[SevenNet-l3i5 (machine-learned potential)] Zr4Ti4ZnAg3 intermetallic [I4mm]: volume = 19.1 Å³/atom
[r2SCAN+D3(BJ)] CCl3F [Pnma]: volume = 22.5 Å³/atom
[PBEsol] cubic perovskite potassium tantalate, under biaxial strain of +1% in the (110) plane: volume = 12.9 Å³/atom [experiment: unstrained KTaO3 (Pm-3m): volume 12.69 Å³/atom (298 K, diffraction)]
[PET-OMAD-S (machine-learned potential)] GaAl7As8 [Pmm2]: volume = 22.9 Å³/atom
[r2SCAN+D3(BJ)] antimony sulfobromide [P3m1]: volume = 28.1 Å³/atom [experiment: SbSBr (Pnma): volume 26.75 Å³/atom (diffraction)]
[LDA] CrRh4RuAl2 intermetallic [P4/mmm]: volume = 13.0 Å³/atom
[PBEsol] FeSi-type chromium monosilicide, under biaxial strain of +3% in the (111) plane: volume = 12.2 Å³/atom [experiment: unstrained CrSi (P213): volume 12.33 Å³/atom (diffraction)]
[r2SCAN+D3(BJ)] SiH8 [I-4m2], P = 2 GPa: volume = 8.6 Å³/atom
[PBEsol] Al2Zr2Sc4SiC [I4/mmm], -3.6% strain applied along the [100] axis: volume = 20.2 Å³/atom
[PET-OMat-S (machine-learned potential)] MoNi7 [P-6m2], +1% biaxial strain in the (0001) plane: volume = 11.4 Å³/atom
[PBEsol] indium gallium arsenide (In2Ga5As7) [R3m]: volume = 24.3 Å³/atom
[PBEsol] barium nickel phosphide (Ba2NiP2) [I4/mmm], P = 1 GPa: volume = 29.2 Å³/atom
[PET-OMat-S (machine-learned potential)] Sc4TiCd5 [P4/mmm], +1% biaxial strain in the (110) plane: volume = 21.9 Å³/atom
[HSE06] Zr3Ti3Sn2Ga intermetallic [P-62m]: volume = 20.0 Å³/atom
[PBEsol] hafnium zirconium titanium oxide (HfZrTi2O8) [P422]: volume = 10.3 Å³/atom
[MACE-MPA-0 (machine-learned potential)] HfTaGe [I4/mmm]: volume = 18.4 Å³/atom
[PBEsol] Nb4Au intermetallic [Fmmm], -1.2% strain applied along the [001] axis: volume = 17.2 Å³/atom
[r2SCAN] MgCo4Ga3 intermetallic [R-3m]: volume = 11.8 Å³/atom
[optPBE-vdW] zirconium tin sulfide (ZrSnS4) [Imm2]: volume = 24.6 Å³/atom
[MACE-MPA-0 (machine-learned potential)] TaK3SeTe3 [R3m], +1% strain applied along the [0001] axis: volume = 39.8 Å³/atom
[MACE-MPA-0 (machine-learned potential)] tetragonal strontium titanate, under biaxial strain of -1% in the (001) plane: volume = 12.1 Å³/atom [experiment: unstrained SrTiO3 (I4/mcm): volume 11.84 Å³/atom (diffraction)]
[PBEsol] Zn4Sn4Se7Te [P3m1]: volume = 28.6 Å³/atom
[PBEsol] Rh4CuZnGa2 intermetallic [P4/mmm], P4/mmm chemical order, 33% hetero-pairs: volume = 13.2 Å³/atom
[PET-OMat-S+D3(BJ) (machine-learned potential)] C6H10INO2 [P-1], P = 4 GPa (remark: doubtful: the cell isn't fully relaxed): volume = 8.1 Å³/atom [experiment: C6H10INO2 (P-1) at ambient pressure: volume 10.57 Å³/atom (293 K, diffraction)]
[PBEsol] CuAg6Bi2 [P-62m]: volume = 19.5 Å³/atom
[MACE-MPA-0 (machine-learned potential)] potassium indium bromide (K3In2Br5) [I4/mmm]: volume = 38.1 Å³/atom
[r2SCAN] ordered ScSe0.2Te0.8 [R-3m]: volume = 24.5 Å³/atom
[BEEF-vdW] TaWIr6 intermetallic [P-6m2], under biaxial strain of +2% in the (0001) plane: volume = 15.4 Å³/atom
[CHGNet 0.3.0+D3(BJ) (machine-learned potential)] scandium indium aluminum nitride (Sc2In2Al3N7) [Cm], -1.6% strain applied along the [010] axis: volume = 10.5 Å³/atom
[OFR2] Au2Ga [Fm-3m]: volume = 18.4 Å³/atom [experiment: Au2Ga (Cmc21): volume 16.81 Å³/atom (diffraction)]
[EAM (force field)] Co2Pt2Ni3 intermetallic [R3m]: volume = 12.1 Å³/atom
[PBEsol] WMoCo8Al2 intermetallic [P3m1]: volume = 11.5 Å³/atom